[HSEsol] CsBaBr3 (C2/m): net moment = 0.00 μB/atom
[DFT-PBEsol] NaMnTiF6 (P312): volume = 13.7 Å³/atom
[DFT-r2SCAN] Mn3CuN (P4/mmm): density = 6.62 g/cm³, cohesive energy = 3.97 eV/atom, states at Fermi level = 0.40 per eV per atom
[mBJ] BaHgO2 (R-3m): theoretical excess of the least direct gap over the band gap in mBJ = 0.28 eV
[PBEsol, harmonic] K2TlAg3S3 (Cmcm): lowest optical phonon at Γ (negative if imaginary) by PBEsol = 18 cm⁻¹, highest phonon at Γ without the LO shift by PBEsol = 340 cm⁻¹, lowest phonon among the waves that double the cell (negative if imaginary) by PBEsol = 10 cm⁻¹, most imaginary phonon (negative, or 0 if there is none) by PBEsol = 0 cm⁻¹, top of the phonon spectrum by PBEsol = 354 cm⁻¹, mean phonon frequency by PBEsol = 129 cm⁻¹
[DFT-r2SCAN] CePtAl4Si2 (P4/mmm): theoretical band gap = 0.00 eV
[DFT-r2SCAN] CsBeAsO4 (F-43m): volume = 16.0 Å³/atom; vs experimental value: CsBeAsO4 (Pna21): volume = 15.20 Å³/atom (293 K, diffraction)
[r²SCAN+U] CaMn2F6 (P-3m1): energy of formation = -3.36 eV/atom
[DFT-r2SCAN] NbNiGa (Cmcm): volume = 13.9 Å³/atom
[DFT-r2SCAN] Ca3PN (Pm-3m): shear modulus = 58 GPa, Young's modulus = 136 GPa
[r²SCAN+U] Ca2MnMoO6 (P-1): volume = 11.8 Å³/atom
[DFT-r2SCAN] Mg2Ti2NbN5 (I4_1/a): energy of formation = -1.50 eV/atom
[DFT-r2SCAN] ZrCu2 (I4/mmm): net moment = 0.00 μB/atom
[DFT-r2SCAN] KLiCd2BiSb (Amm2): volume = 30.0 Å³/atom
[r²SCAN+rVV10] BaZrSe3 (Pnma): density = 5.50 g/cm³, energy above competing phases = 27 meV/atom, cohesive energy = 5.20 eV/atom
[DFT-r2SCAN] RbCu2VO5 (P4mm): volume = 15.2 Å³/atom